Simulation summary

tetragonal BaFe₄Ge₄ (P4/mmm) was studied in r2SCAN, where its volume equals 21.2 Å³/atom.
tetragonal Rb₃Mn₂CAs₂ (I4/mmm) was studied in r2SCAN, where its volume equals 26.5 Å³/atom.
In experiments on SrCO3 (Pnma), the volume is 12.76 Å³/atom (diffraction). Within HSE06, rhombohedral SrCO₃ (R3m) is found to have a volume of 13.1 Å³/atom.
Within r2SCAN+rVV10, cubic K₂AgAu (Fm3̄m) is found to have a volume of 30.0 Å³/atom.
CuF3 (P6322) was studied in r2SCAN, where its volume equals 10.4 Å³/atom.
NaY(CO3)2 (Pmc21) was studied in r2SCAN, where its volume equals 10.8 Å³/atom.
Within PBE0, monoclinic Li₂Be(CO₃)₂ (C2) is found to have a volume of 11.0 Å³/atom.
Within r2SCAN+U+rVV10, RbCoO2 (I-42d) is found to have a volume of 15.7 Å³/atom.
Within r2SCAN, rhombohedral RbKPt₃Au₂ (R3̄m) (spin-restricted) is found to have a volume of 25.2 Å³/atom.
trigonal Mg₅Ni₄O₆(OH)₃F₃ (P3m1) was studied in r2SCAN+U, where its volume equals 9.6 Å³/atom.
Within r2SCAN+U, monoclinic TiClF₂ (Cm) is found to have a volume of 17.2 Å³/atom.
triclinic CaMg₂TeO₆ (P1̄) was studied in r2SCAN, where its volume equals 12.2 Å³/atom.
monoclinic K₂Zr₂S₅ (C2/m) was studied in r2SCAN+rVV10, where its volume equals 26.5 Å³/atom.
cubic K₂RuH₆ (Fm3̄m) was studied in r2SCAN, where its volume equals 15.8 Å³/atom.
Experimentally, Cd(OH)2 (Cm) has a volume of 9.85 Å³/atom (diffraction). Within r2SCAN+D4, monoclinic Cd(OH)₂ (Cm) is found to have a volume of 9.8 Å³/atom.
Measurements on ScNiB4 (Pbam) find a volume of 8.84 Å³/atom (diffraction). Within r2SCAN, ScNiB4 (Cmmm) is found to have a volume of 8.7 Å³/atom.
rhombohedral LiAl₂Cr₃O₈ (R3m) was studied in r2SCAN+U, where its volume equals 9.6 Å³/atom.
In experiments on BaAu2 (P6/mmm), the volume is 27.44 Å³/atom (diffraction). cubic BaAu₂ (Fd3̄m) was studied in PBE, where its volume equals 25.7 Å³/atom.
Within r2SCAN+rVV10, tetragonal PbAu₂Se₂ (I4₁/amd) is found to have a volume of 25.5 Å³/atom.
Within r2SCAN, Lu3Pt2 (R-3) is found to have a volume of 22.6 Å³/atom.
Within HSE06, tetragonal ordered CdTe₀.₇₅Se₀.₂₅ (I4̄2m) is found to have a volume of 33.8 Å³/atom.
Within PBE, tetragonal Tl₂HfCl₆ (I4/m) is found to have a volume of 31.1 Å³/atom.
orthorhombic Cs₄K₂(O₂)₃ (Immm) was studied in r2SCAN, where its volume equals 23.7 Å³/atom.
Within r2SCAN, Sr2Cr3As2O2 (I4/mmm) is found to have a volume of 17.0 Å³/atom.
Within r2SCAN, hexagonal HfRe₂ (P6₃/mmc) is found to have a volume of 17.1 Å³/atom.
When Hg3Te2Cl2 (I213) is measured, the volume is 29.01 Å³/atom (diffraction). Within HSE06+D3, cubic Hg₃Te₂Cl₂ (I2₁3) is found to have a volume of 28.3 Å³/atom.
Within r2SCAN+rVV10, cubic Na₂PdTe (Fm3̄m) (spin-restricted) is found to have a volume of 21.7 Å³/atom.
In experiments on LiOH (P4/nmm), the volume is 9.08 Å³/atom (diffraction). Within rev-vdW-DF2, tetragonal LiOH (P4/nmm) is found to have a volume of 9.0 Å³/atom.
tetragonal LiBa₄HgTlF (P4/nmm) was studied in r2SCAN, where its volume equals 37.9 Å³/atom.
In the lab, Li2BeF4 (R-3) shows a volume of 10.82 Å³/atom (diffraction). cubic Li₂BeF₄ (Fd3̄m) was studied in r2SCAN, where its volume equals 8.2 Å³/atom.
Within r2SCANh, monoclinic Ba₂BiTaO₆ (C2/m) is found to have a volume of 15.7 Å³/atom.
Within r2SCAN+rVV10, monoclinic Cu₂MoO₄ (C2/c) is found to have a volume of 12.1 Å³/atom.